We ran r²SCAN on Ni2PdSe3 (P63/mcm) and found that its largest atom-resolved magnetic moment is 1.03 μB, its magnetic polarization J is 0.00 T, its abs((N_↑ − N_↓)/(N_↑ + N_↓)) at EF is 0.0 % and its FM stabilisation energy against the most favourable competing order is -115 meV per magnetic atom.

We ran r²SCAN on Be2 Li1 (Fd-3m, cubic) and found that its B0 is 69 GPa.

When Rb4Pb4Sn5 (I4) is calculated with GGA-PBE, the enthalpy of formation is -0.20 eV per atom.

When Eu2 F3 I1 (P63/mmc, hexagonal) is calculated with r2SCAN+rVV10, the ρ_calc is 6.97 g/cm3, the E_hull (compound itself excluded from the hull) is 22 meV per atom and the cohesive energy per atom is 5.07 eV per atom.

We ran GGA-PBE on Cr1 Ge2 La1 Mn1 (P42/mmc, tetragonal) and found that its net spin moment is 0.00 Bohr magnetons per atom.

We ran r²SCAN on mercury selenide (I4, tetragonal) (no spin) and found that its enthalpy of formation is -0.18 eV per atom. Measurements on HgSe (F-43m) find a formation enthalpy of -43.3 kJ/mol.

We ran RPBE on tetragonal RbCrF3 perovskite (compare: mixture) and found that its RPBE band gap is 1.62 eV.

We ran r²SCAN on As1 Ni1 Y4 (P21/m, monoclinic) and found that its ρ_calc is 5.51 g/cm3, its E_hull (compound itself excluded from the hull) is 91 meV per atom, its cohesive energy per atom is 4.65 eV per atom and its density of states at the Fermi level is 0.76 per eV per atom.

When titanium disulfide (P-3m1, trigonal) is calculated with GGA-PBE, the atomic volume is 22.2 Å3/atom. When it is measured, the volume is 18.96 Å³/atom (diffraction).

When Cs4I2O9 (P-6m2) (no spin) is calculated with GGA-PBE, the theoretical energy band gap is 1.96 eV.

When monoclinic GaAlO3 (C2/m) is calculated with HSE06, the theoretical energy band gap is 5.14 eV. As measured, GaAlO3 (alloy, R-3c) has a band gap of 6.45 eV (film, XPS energy-loss onset).

When B2 Cs2 Cu1 O5 (Cc, monoclinic) is calculated with r2SCAN+rVV10, the largest atom-resolved magnetic moment is 0.68 μB, the magnetic polarization J is 0.00 T and the FM stabilisation energy against the most favourable competing order is -2 meV per magnetic atom.

We ran r²SCAN on MnAs (I4/mmm) and found that its theoretical energy band gap is 0.11 eV. Experimentally, MnAs (P63/mmc) has a band gap of 0 eV (a metal, no gap).

We ran r²SCAN on Fe1 Ni4 P1 (Pmn21, orthorhombic) and found that its theoretical energy band gap is 0.00 eV.

We ran r²SCAN on Ba2AuAs (Pmn21) and found that its theoretical direct gap Eg^dir is 0.93 eV.

We ran GGA-PBE on Hf3 Pt1 (Pm-3n, cubic) and found that its atomic volume is 19.8 Å3/atom.